Computed values

CoGa5NiZn (space group #31) by hybrid DFT (HSE06) → calculated VBM–CBM gap 0.0 eV
wolframite-type magnesium molybdate (space group #13) by r²SCAN+rVV10 → calculated minimum direct band gap 2.95 eV; vs lab value: MgMoO4 (C2/m): band gap = 4.97 eV (single crystal, optical absorption edge)